Computed values

PBEsol, quasi-harmonic to first order gives La₃In₄Ge (I4/mcm, #140) a DFT-PBEsol average linear TEC in the range 300–1000 K of 13.8 ppm/K, a PBEsol coefficient of linear thermal expansion (CLTE) at 300 K, averaged over the three axes of 13.4 ppm/K, a GGA-PBEsol mean Grüneisen coefficient at 300 K of 1.58 and a PBEsol thermal pressure coefficient at 300 K of 2.38 MPa/K.
PBEsol, quasi-harmonic to first order gives Ca₂MgNi₃N₃ (P4₂/mmc, #131) a PBEsol coefficient of linear thermal expansion (CLTE) at 300 K, averaged over the three axes of 8.8 ppm/K, a DFT-PBEsol average linear TEC in the range 300–1000 K of 10.2 ppm/K, a GGA-PBEsol mean Grüneisen coefficient at 300 K of 1.17 and a PBEsol thermal pressure coefficient at 300 K of 2.93 MPa/K.
r2SCAN+rVV10 predicts that CsNbB₂O₆ (Pmn2₁, #31) has an E_form of -2.75 eV per atom.
PBEsol gives Hf3CN2 (Immm) a density of 13.62 g cm⁻³ and an electronic density of states at the Fermi level N(EF) of 0.27 per eV per atom.
r2SCAN+rVV10 gives LiSiBO₄ (I4̄, #82) an E_form of -2.81 eV per atom.
r2SCAN predicts that NaLiY₂O₄ (C2, #5) has an electronic dielectric constant of 3.50, a lowest zone-centre optical mode frequency of 88 1/cm, a maximum phonon frequency ω_max at Γ (with NAC) of 640 1/cm and a mean wavenumber of the polar vibrational modes of 136 1/cm.
G₀W₀@r2SCAN gives monoclinic gallium(III) selenide a lowest direct Eg^QP (G0W0 from r2SCAN) of 2.45 eV and an Eg,dir − Eg (G0W0 on r2SCAN) of 0.00 eV. When it is measured, the band gap is 1.98 eV (β, 300 K, electrical).
r2SCAN gives Be₂VO₃F₃ (C2, #5) an E_form of -3.02 eV per atom.
r2SCAN predicts that CsPtP (P6̄m2, #187) has a net magnetization of 0.00 μ_B/atom.
PBEsol predicts that Sc2Sn7 (I-4m2) has a density of 6.96 g cm⁻³ and an electronic density of states at the Fermi level N(EF) of 0.46 per eV per atom.
r2SCAN gives lithium borocarbide (P6₃/mmc, #194) a cell volume per atom of 7.6 Å^3/atom.
r2SCAN+rVV10 predicts that BaRuIrAs₂ (I4̄m2, #119) has a cell volume per atom of 21.2 Å^3/atom.
r2SCAN+rVV10 gives Ba2NbO2F4 (I4/mmm) a density of 5.93 g cm⁻³, a ΔE vs. competing phases of 57 meV per atom, an E_coh per atom of 5.98 eV per atom and an electronic density of states at the Fermi level N(EF) of 0.10 per eV per atom.
r2SCAN, for the best-conducting or the mean polarisation gives CsCl-type zirconium cobalt a lowest plasmon excitation energy (polarization-averaged or polarized along the best-conducting direction) of 14.15 eV.
r2SCAN predicts that TlScS2 (R-3m) has an E_form of -1.60 eV per atom.
PBE gives AcSiBr (P3̄m1, #164) a net magnetization of 0.00 μ_B/atom.
r2SCAN+rVV10 gives Ba2(IO3)(OH)3 (P31m) a lowest zone-centre optical mode frequency of 55 1/cm, a maximum phonon frequency ω_max at Γ (with NAC) of 3755 1/cm and a mean wavenumber of the polar vibrational modes of 133 1/cm.
r2SCAN gives LiRu₂Ir (P3m1, #156) an E_form of 0.01 eV per atom.
r2SCAN gives TlCa₂Nb₃O₁₀ (P2₁/c, #14) an electron density-of-states effective mass of 1.16 m0, a lightest principal electron mass of 0.40 m0, an energy separation to the next conduction band at the CBM of 0.41 eV, a density of states effective mass of holes mdh of 2.93 m0, a mh* along the lightest direction of 1.60 m0 and a hole effective mass in the heaviest direction of 2.70 m0.
r2SCAN gives YSn₂ (Cmcm, #63) an E_form of -0.64 eV per atom. Measurements on it find a formation enthalpy of -194.5 kJ/mol (direct isoperibol calorimetry).
r2SCAN predicts that half-Heusler VRuSb has an E_form of -0.32 eV per atom.
r2SCAN+rVV10 gives octalithium stannate (R3̄, #148) a density of 3.48 g cm⁻³, a ΔE vs. competing phases of -17 meV per atom and an E_coh per atom of 4.30 eV per atom.
PBE predicts that AlSi₃As (Cc, #9) has an E_form of -0.01 eV per atom.
r2SCAN predicts that BaBeS₂ (C2/c, #15) has an E_form of -1.78 eV per atom.